First-principles data

Within PET-MAD-S 1.6 (machine-learned potential), Ti2Pt3 [Immm] is found to have a lowest optical phonon frequency at Γ (imaginary shown as negative) of 68.42 1/cm.
Within optB88-vdW, V5ReRu4 [P4/mmm] is found to have a volume of 14 Å^3/atom.
Au3Cu4In2 [C2/m] was studied in PBEsol, where its lowest optical phonon frequency at Γ (imaginary shown as negative) equals 41.21 1/cm.
CS2 [Pnma] (at 1 GPa) was studied in r²SCAN+D3(BJ)-ATM, where its volume equals 24 Å^3/atom.
In3AlNAs3 [P3m1] was studied in MACE-MPA-0 (machine-learned potential), where its elastic modulus C44 equals 22.35 GPa, its Poisson's ratio (Voigt–Reuss–Hill average) equals 0.329, its Vickers hardness (empirical model) equals 3.929 GPa, its aggregate compressional wave velocity V_P equals 4.404 km s⁻¹, its aggregate shear-wave velocity V_S equals 2.224 km s⁻¹ and its θ_D from the mean sound velocity equals 257.1 K.
MgCePt2P2 [P-3m1] was studied in r²SCAN, where its volumetric mass density equals 9.441 g/cm^3, its avg. NN distance r_NN equals 2.565 Å, its lattice parameter a equals 4.096 Å, its lattice parameter c equals 7.464 Å and its average distance from the Pt site to its 3 nearest neighbors equals 2.376 Å.
Within PBEsol, indium orthoniobate [P2/c] (+1% biaxial strain in the (001) plane) is found to have a hole effective mass m_h* harmonically averaged over directions of 1.959 m₀, an energy difference ΔE with respect to the unstrained lattice of 1.786 meV per atom and a mean biaxial stress (tension positive) of 2.649 GPa.
SnSi4 [I-4m2] was studied in PBEsol, where its volume equals 23 Å^3/atom.
Pd6BBi2 [Fm-3m] was studied in TM, where its average DOS within approximately ±0.2 eV of the Fermi level equals 0.531 states/eV per atom.
Within LDA, Mo4AlGeC2 [P-6m2] is found to have an average DOS within approximately ±0.2 eV of the Fermi level of 0.569 states/eV per atom.
C14H4S12 [P-1] (+2.4% biaxial strain in the (010) plane, other dimensions held) was studied in N12-SX, where its computed E_g equals 2.2 eV.
wolfram [Im-3m] was studied in r²SCAN+SOC, where its average DOS within approximately ±0.2 eV of the Fermi level equals 0.356 states/eV per atom and its ⟨v_F⟩ equals 8.086 10⁵ m/s.
Nb6InGa [Pm-3] (-1.2% uniaxial strain along [111]) was studied in HSE06 (remark: doubtful: the cells may differ in a second way, such as a distortion that only some of them made, so their differences needn't come from the stated change), where its average DOS within approximately ±0.2 eV of the Fermi level equals 0.910 states/eV per atom.
Li2CdSiS2Te2 [C2] was studied in PBEsol, where its hole effective mass m_h* harmonically averaged over directions equals 1.157 m₀, its shear modulus (VRH average) equals 14.38 GPa, its Hill-averaged Young's modulus equals 38.19 GPa, its Poisson's ratio (Voigt–Reuss–Hill average) equals 0.328 and its aggregate compressional wave velocity V_P equals 3.732 km s⁻¹.
Cr2ZrS4 [C2/m] (spins alternating (010) planes) was studied in PBEsol, where its average DOS within approximately ±0.4 eV of the Fermi level equals 0.607 states/eV per atom, its maximum atom-resolved spin moment equals 2.358 Bohr magnetons and its energy difference ΔE relative to the ferromagnetically initialised solution equals -36.36 meV per Cr atom.
AgSnAs [C2] was studied in r²SCAN, where its formation enthalpy equals 0.1 eV atom⁻¹.
Within MACE-MPA-0 (machine-learned potential), RhPdO2 delafossite (-1.6% uniaxial strain along [0001]) is found to have a volume of 13 Å^3/atom.
Within PBEsol, V4Si2CN [P-3m1] is found to have an average DOS within approximately ±0.2 eV of the Fermi level of 0.740 states/eV per atom, a shear modulus (VRH average) of 116.4 GPa, a Hill-averaged Young's modulus of 297.0 GPa, an elastic modulus C11 of 324.2 GPa, an elastic modulus C12 of 138.7 GPa and an elastic modulus C13 of 179.6 GPa.
Within r²SCAN, C4H14Cl2CoN2O6 [P2_1/c] (remark: doubtful) is found to have a hole effective mass m_h* harmonically averaged over directions of 6.130 m₀.
Within MACE-MPA-0 (machine-learned potential), Al2BN2P [P3m1] is found to have a lowest optical phonon frequency at Γ (imaginary shown as negative) of -288.5 1/cm.
palmierite-type barium orthovanadate was studied in LAK, where its onset of the high-absorption region (α ≥ 10/μm) equals 4.409 eV, its optical reflectance for 589 nm light equals 12.46 %, its real part of the complex refractive index at 589 nm equals 2.091, its extinction coefficient k at 589 nm equals 0.000, its real part of the complex refractive index at 193 nm equals 2.076 and its extinction coefficient k at 193 nm equals 0.801.
hcp cadmium metal (at 1.5 GPa) was studied in PBEsol, where its computed E_g equals 0.0 eV. When Cd (P63/mmc) at ambient pressure is measured, the band gap is 0 eV (a metal, no gap).
Ga5BN5P [Cm] was studied in r²SCAN (remark: doubtful: the gap is so narrow that the bands may be inverted), where its CBM effective mass equals 0.20 m₀.
orthorhombic tridymite (silicon dioxide) [C222_1] (+3.6% shear strain between [001] and [100]) was studied in PBEsol, where its computed smallest direct gap equals 5.622 eV. When unstrained SiO2 (P42/mnm) is measured, the optical gap is 8.75 eV (single crystal, 290 K, optical absorption threshold).
copper vanadium selenide [Imm2] was studied in r²SCAN-L, where its average DOS within approximately ±0.4 eV of the Fermi level equals 0.464 states/eV per atom.
Within HSE06, LaYbSe2S [Cmc2_1] (+1.5% uniaxial strain along [010]) is found to have a maximum distance from Se to its first-shell neighbors of 2.955 Å and an average lateral strain of -0.452 %.
Within r²SCAN, Ga4AlSb5 [Cm] is found to have a volume of 29 Å^3/atom.
Within rVV10, C5H3IN2O2 [P1] (at 4 GPa) is found to have a median optical excitation energy of 4.084 eV.
BaAgCuSe2 [Cmme] was studied in PBEsol, where its hole effective mass m_h* harmonically averaged over directions equals 0.464 m₀.
Within rev-vdW-DF2, Tl2Te5 [Cmc2_1] is found to have a formation enthalpy of 0.0 eV atom⁻¹.
Within r²SCAN+D3(BJ), C2H3CuClN [P2_1/m] is found to have a formation enthalpy of -0.1 eV atom⁻¹.
Ir2CoAl2 [I4/mmm] was studied in HSE06, where its volume equals 14 Å^3/atom.